DFT results

DFT (PBE) gives La12Co6In [Im-3] a unit-cell parameter a of 10.17 angstrom.
DFT (PBE) predicts that Ba2SnTiO6 [P4/mmm] (at 8 GPa) has a unit-cell parameter a of 4.052 angstrom, a unit-cell edge length c of 8.068 angstrom, a crystallographic density D_x of 6.734 g/cc, a nearest-neighbor distance averaged over all atoms of 2.159 angstrom, a shortest O–neighbor distance in the first coordination shell of 1.942 angstrom and a longest O bond length in the first coordination shell of 2.092 angstrom.
DFT (PBE) gives MoFeCo [Cmcm] a unit-cell parameter a of 4.725 angstrom, a unit-cell edge length b of 8.065 angstrom and a unit-cell edge length c of 7.634 angstrom.
DFT (PBEsol) gives BiScAl2O6 [I-42m] (at 4 GPa) a unit-cell parameter a of 5.150 angstrom, a unit-cell edge length c of 7.415 angstrom, a crystallographic density D_x of 6.822 g/cc and a nearest-neighbor distance averaged over all atoms of 1.955 angstrom.
DFT (PBEsol) predicts that GeSi2O6 [C222] (-1.6% biaxial strain in the (010) plane) has a unit-cell parameter a of 5.089 angstrom, a unit-cell edge length b of 9.266 angstrom, a unit-cell edge length c of 5.604 angstrom, a crystallographic density D_x of 2.825 g/cc, a nearest-neighbor distance averaged over all atoms of 1.635 angstrom and a shortest Si–neighbor distance in the first coordination shell of 1.614 angstrom.
PBE+D3(BJ) gives HfZrCl8 [P-1] (-3.6% biaxial strain in the (100) plane) a unit-cell parameter a of 6.553 angstrom, a unit-cell edge length b of 7.130 angstrom, a unit-cell edge length c of 11.54 angstrom, a crystallographic density D_x of 3.447 g/cc, a nearest-neighbor distance averaged over all atoms of 2.385 angstrom and a shortest Cl–neighbor distance in the first coordination shell of 2.307 angstrom.
DFT (PBEsol) predicts that PtPd2NiSi4 [Pm] (+0.75% biaxial strain in the (001) plane) has a unit-cell parameter a of 5.473 angstrom, a unit-cell edge length b of 3.502 angstrom, a unit-cell edge length c of 5.880 angstrom, a crystallographic density D_x of 8.530 g/cc, a nearest-neighbor distance averaged over all atoms of 2.376 angstrom and a shortest Si–neighbor distance in the first coordination shell of 2.349 angstrom.
DFT (PBEsol) predicts that orthorhombic Ba2LaCu3O7 (+0.8% biaxial strain in the (001) plane) has a unit-cell parameter a of 3.888 angstrom, a unit-cell edge length b of 3.938 angstrom, a unit-cell edge length c of 11.55 angstrom, a crystallographic density D_x of 6.723 g/cc, a nearest-neighbor distance averaged over all atoms of 2.106 angstrom and a shortest O–neighbor distance in the first coordination shell of 1.849 angstrom. When Ba2LaCu3O7 (La-123 structure, Pmmm) is measured, a = 3.923, c = 11.782 Å (X-ray diffraction, on the paper's own axes).
DFT (PBE) predicts that Ti2Mo5CrN8 [P3m1] (+1% biaxial strain in the (0001) plane) has a unit-cell parameter a of 2.878 angstrom, a unit-cell edge length c of 22.16 angstrom, a crystallographic density D_x of 7.728 g/cc, a nearest-neighbor distance averaged over all atoms of 2.141 angstrom, a shortest N–neighbor distance in the first coordination shell of 2.080 angstrom and a longest N bond length in the first coordination shell of 2.249 angstrom.
DFT (PBEsol) gives SmBCO (Ba2SmCu3O7) (-3% biaxial strain in the (001) plane) a unit-cell parameter a of 3.689 angstrom, a unit-cell edge length b of 3.759 angstrom, a unit-cell edge length c of 11.85 angstrom, a crystallographic density D_x of 7.353 g/cc, a nearest-neighbor distance averaged over all atoms of 2.033 angstrom and a shortest Sm–neighbor distance in the first coordination shell of 2.374 angstrom. As measured, Ba2SmCu3O7 (Pmmm) has a = 3.85, b = 3.906, c = 11.734 Å (diffraction, on the paper's own axes).
DFT (PBEsol) gives SnGeSb2Te5 [Cm] a unit-cell parameter a of 13.48 angstrom, a unit-cell edge length b of 6.101 angstrom, a unit-cell edge length c of 9.489 angstrom, a crystallographic density D_x of 6.372 g/cc, a nearest-neighbor distance averaged over all atoms of 2.904 angstrom and a lattice angle β of the conventional cell of 134.2 degrees. Experiment gives SnGeSb2Te5 (trigonal, P-3m1) a density of 6.46 g/cm³ (X-ray density).
r2SCAN meta-GGA predicts that ZnCdGeSiO6 [R3] (+3% uniaxial strain along [0001]) has a unit-cell parameter a of 4.937 angstrom, a unit-cell edge length c of 14.85 angstrom, a crystallographic density D_x of 5.951 g/cc, a nearest-neighbor distance averaged over all atoms of 1.863 angstrom, a shortest Ge–neighbor distance in the first coordination shell of 1.850 angstrom and a longest Ge bond length in the first coordination shell of 1.962 angstrom.
DFT (PBEsol) gives GaAl7 [Cmmm] (-1% uniaxial strain along [010]) (remark: doubtful: the k-mesh, or the interpolation on it, may be too coarse) a unit-cell parameter a of 8.238 angstrom, a unit-cell edge length c of 2.817 angstrom, a nearest-neighbor distance averaged over all atoms of 2.801 angstrom, a shortest Al–neighbor distance in the first coordination shell of 2.798 angstrom, a longest Al bond length in the first coordination shell of 2.886 angstrom and a ⟨ε_⊥⟩ of 0.324 %.
PBE+D3(BJ) gives ZrPtS4 [P2/m] (+1.2% uniaxial strain along [010]) a unit-cell parameter a of 5.602 angstrom, a unit-cell edge length b of 3.651 angstrom, a unit-cell edge length c of 5.809 angstrom, a crystallographic density D_x of 5.804 g/cc, a nearest-neighbor distance averaged over all atoms of 2.452 angstrom and a shortest S–neighbor distance in the first coordination shell of 2.426 angstrom.
DFT (PBE) gives cubic CsO4Cl a unit-cell parameter a of 8.085 angstrom, a crystallographic density D_x of 2.920 g/cc and a nearest-neighbor distance averaged over all atoms of 1.791 angstrom. In experiments on it, a = 7.97 Å (cubic, high-temperature phase, above 220 C). In experiments on CsO4Cl (Pnma), the density is 3.33 g/cm³ (277 K).
DFT (PBEsol) gives HfZrN2 [P3m1] (at 12 GPa) a unit-cell parameter a of 3.099 angstrom, a unit-cell edge length c of 21.38 angstrom, a crystallographic density D_x of 11.12 g/cc, a nearest-neighbor distance averaged over all atoms of 2.227 angstrom, a shortest Hf–neighbor distance in the first coordination shell of 2.215 angstrom and a longest Hf bond length in the first coordination shell of 2.230 angstrom.
PBE+D3(BJ) predicts that AgAlOSe [Pmm2] (at 2 GPa) has a unit-cell parameter a of 2.923 angstrom, a unit-cell edge length b of 4.634 angstrom, a unit-cell edge length c of 6.070 angstrom, a crystallographic density D_x of 4.641 g/cc and a nearest-neighbor distance averaged over all atoms of 2.165 angstrom.
DFT (PBE) gives MgLa2TiO6 [P21/c] a unit-cell parameter a of 5.580 angstrom, a unit-cell edge length b of 5.653 angstrom, a unit-cell edge length c of 9.678 angstrom, a crystallographic density D_x of 5.932 g/cc, a nearest-neighbor distance averaged over all atoms of 2.076 angstrom and a lattice angle β of the conventional cell of 125.1 degrees. In the lab, it shows a = 5.564 Å (powder XRD, on the paper's own axes).
DFT (PBEsol) predicts that beta-LiAl has a unit-cell parameter a of 6.321 angstrom, a crystallographic density D_x of 1.785 g/cc, a nearest-neighbor distance averaged over all atoms of 2.737 angstrom, a shortest Li–neighbor distance in the first coordination shell of 2.737 angstrom and a longest Li bond length in the first coordination shell of 2.737 angstrom. As measured, it has a = 6.38 Å (δ (B32)) and a density of 1.725 g/cm³ (δ, cubic).
DFT (PBEsol) gives RuNi2Cu2 [C2/m] a unit-cell parameter a of 7.950 angstrom, a unit-cell edge length b of 3.547 angstrom, a unit-cell edge length c of 5.660 angstrom, a crystallographic density D_x of 10.01 g/cc, a nearest-neighbor distance averaged over all atoms of 2.491 angstrom and a lattice angle β of the conventional cell of 134.1 degrees.
DFT (PBEsol) gives Cs2PtC2 [P-3m1] a unit-cell parameter a of 5.598 angstrom, a unit-cell edge length c of 5.198 angstrom, a crystallographic density D_x of 5.707 g/cc, a nearest-neighbor distance averaged over all atoms of 2.214 angstrom, a shortest Cs–neighbor distance in the first coordination shell of 3.279 angstrom and a longest Cs bond length in the first coordination shell of 3.712 angstrom. When it is measured, a = 5.63, c = 5.229 Å (diffraction).
PBE+D3(BJ) predicts that HfReS2Se2 [P-6m2] (-2.4% biaxial strain in the (0001) plane) has a unit-cell parameter a of 3.344 angstrom, a unit-cell edge length c of 12.21 angstrom, a crystallographic density D_x of 8.243 g/cc, a nearest-neighbor distance averaged over all atoms of 2.513 angstrom, a shortest Se–neighbor distance in the first coordination shell of 2.620 angstrom and a longest Se bond length in the first coordination shell of 2.620 angstrom.
DFT-LDA gives Fe2CoNiB2 [Fmm2] (+2.25% biaxial strain in the (001) plane) a unit-cell parameter a of 4.191 angstrom, a unit-cell edge length b of 6.997 angstrom, a unit-cell edge length c of 6.907 angstrom, a crystallographic density D_x of 8.228 g/cc, a nearest-neighbor distance averaged over all atoms of 2.104 angstrom and a shortest Fe–neighbor distance in the first coordination shell of 2.102 angstrom.
r2SCAN meta-GGA predicts that ordered Sn0.25Ge0.75 [P63mc] has a unit-cell parameter a of 4.172 angstrom, a unit-cell edge length c of 13.70 angstrom, a crystallographic density D_x of 5.415 g/cc, a nearest-neighbor distance averaged over all atoms of 2.505 angstrom, a shortest Ge–neighbor distance in the first coordination shell of 2.449 angstrom and a longest Ge bond length in the first coordination shell of 2.668 angstrom.